Cu2HgSnTe2S2 (I-42m), random solid solution by r2SCAN+rVV10 => V/N 25 Å³ per atom
PtSe2F (P-1) by r2SCAN+rVV10 => V/N 19 Å³ per atom
Ta2.25Ru0.75N5 (Cmcm), random solid solution by r2SCAN meta-GGA => V/N 13 Å³ per atom
Te0.933O0.067 (P3121), random solid solution by r2SCAN+rVV10 (remark: The cell didn't keep the structure that is given, since its atoms moved up to 0.9 Å from their sites, so its values are those of a distorted form) => V/N 33 Å³ per atom
Sn0.758Ti0.242Se2 (P-3m1), random solid solution by r2SCAN+rVV10 => V/N 26 Å³ per atom
Pd2MgSb (Fm-3m) by r2SCAN meta-GGA => V/N 17 Å³ per atom
W0.95Zr0.05S2 (R3m), random solid solution by r2SCAN+rVV10 => V/N 18 Å³ per atom
Sn0.5Pt0.5O2 (P42/mnm), random alloy by r2SCAN meta-GGA (remark: The cell didn't keep the structure that is given, since the atoms of one kind of site moved 0.13 Å together, so its values are those of a distorted form) => V/N 11 Å³ per atom
Ag0.233Cu0.767AlO2 (R-3m), random solid solution by r2SCAN meta-GGA => V/N 10 Å³ per atom
Cu2Cd0.5Zn0.5GeTe4 (I-42m), random solid solution by r2SCAN+rVV10 => V/N 27 Å³ per atom
Bi3SCl7 (P3m1) by r2SCAN+rVV10 => V/N 30 Å³ per atom
Ba3Ti2O7 (Fmm2) by r2SCAN meta-GGA => V/N 14 Å³ per atom
Ga0.111Al0.889Sb (F-43m), random alloy by r2SCAN+rVV10 => V/N 29 Å³ per atom
Ti1.25Sc3.75Ge4 (Pnma), random alloy by r2SCAN meta-GGA (remark: The cell didn't keep the structure that is given, since it was strained by 7%, so its values are those of a distorted form) => V/N 19 Å³ per atom
Pd5Al3 (Pbam) by r2SCAN meta-GGA => V/N 14 Å³ per atom
Nb1.75Fe0.25O5 (C2/c), random solid solution by r2SCAN meta-GGA => V/N 12 Å³ per atom
In3TeSe3 (R-3) by r2SCAN+rVV10 => V/N 30 Å³ per atom
3R β-CuSCN (R3m) by r2SCAN meta-GGA => V/N 17 Å³ per atom; vs lab value: CuSCN (Pbca): volume = 16.53 Å³/atom (diffraction)
Pb0.933Hg0.067Te (Fm-3m), random solid solution by r2SCAN+rVV10 => V/N 34 Å³ per atom
GaTe0.114Se0.886 (P63/mmc), random solid solution by r2SCAN+rVV10 => V/N 25 Å³ per atom
Cr0.5Ti0.5B2 (P6/mmm), random alloy by r2SCAN meta-GGA => V/N 8 Å³ per atom
Ho2FeC4 (Ibam) by r2SCAN meta-GGA => V/N 13 Å³ per atom
Sn0.619Si0.381O2 (P42/mnm), random alloy by r2SCAN meta-GGA => V/N 10 Å³ per atom
Nb5Se2Sb2 (I4/m), random solid solution by r2SCAN meta-GGA => V/N 20 Å³ per atom
HfTe5 (Cmcm) by r2SCAN+rVV10 => V/N 34 Å³ per atom; vs lab value: volume = 32.95 Å³/atom (diffraction)
AlIrSr2 (R3m) by r2SCAN+rVV10 => V/N 33 Å³ per atom
AlNi2O4 (Fd-3m) by r2SCAN meta-GGA => V/N 9 Å³ per atom
MnP-type NiSi (Pnma) by r2SCAN meta-GGA => V/N 12 Å³ per atom; vs lab value: volume = 12.15 Å³/atom (diffraction)
lautite (CuAsS) (Pnma) by r2SCAN meta-GGA => V/N 19 Å³ per atom; vs lab value: volume = 19.37 Å³/atom (diffraction)
Sc0.25Hf0.75Al3 (Pm-3m), random alloy by r2SCAN meta-GGA => V/N 17 Å³ per atom
RuLa2C (Immm) by r2SCAN+rVV10 => V/N 26 Å³ per atom
V0.75Mo2.25Si (Pm-3n), random solid solution by r2SCAN meta-GGA => V/N 14 Å³ per atom